First-principles data

As measured, unstrained MoTe2 (2H, P63/mmc) has a = 3.519, c = 13.964 Å (slightly Te-deficient, MoTe2-x with x 0.01 to 0.1). According to rev-vdW-DF2, 2H-MoTe2 (space group P6_3/mmc) (at a (0001) biaxial strain of +2%) has a unit-cell edge length a of 3.604 angstrom.
At the DFT-PBE level, a neutral Si-on-P antisite defect (SiP) in chalcopyrite MgSiP2 (calculated in a cell of 32 atoms) shows a total spin moment per cell of 0.999 μ_B and a largest local spin magnetic moment μ_spin of 0.191 μ_B.
At the DFT-PBE level, a neutral Ta vacancy (VTa) (next to 6 N) in C1 Mo2 N3 Ta2 (space group P3m1) (32-atom host supercell, chemical potentials taken from the elemental phases) shows a formation energy E_f of 3.83 eV.
Experiment gives Fe3 Sn1 (P63/mmc) a = 5.462, c = 4.349 Å (powder XRD). At the DFT-PBEsol level, Fe3 Sn1 (space group P6_3/mmc) shows a unit-cell edge length a of 5.350 angstrom and a length of lattice vector c of 4.255 angstrom.
According to DFT-r2SCAN, Al1 Cu1 Ni1 Rh1 (space group Pmm2) has a N(E) within ~0.2 eV of EF of 0.809 states/eV per atom and a ⟨vF⟩ of 2.883 10⁵ m/s.
At the revPBE level, Ag1 Cu1 O1 (space group Cmme) shows a calculated widest band gap in the vicinity of the Fermi level of 0.261 eV and a calculated gap between the highest occupied and lowest unoccupied levels of 0.261 eV.
According to DFT (LDA), a Ga-on-Ge substitution (GaGe) (3-fold site) in C1 Ge1 Si1 Sn1 (space group R3m) (1 out of 8) has a N(E) within ~0.4 eV of EF of 0.206 states/eV per atom.
According to DFT-r2SCAN, a Ba-on-K substitution (BaK) in K1 Mg1 P1 (space group P4/nmm) (1 out of 8) has a calculated widest band gap in the vicinity of the Fermi level of 2.115 eV and a calculated gap between the highest occupied and lowest unoccupied levels of 0.000 eV.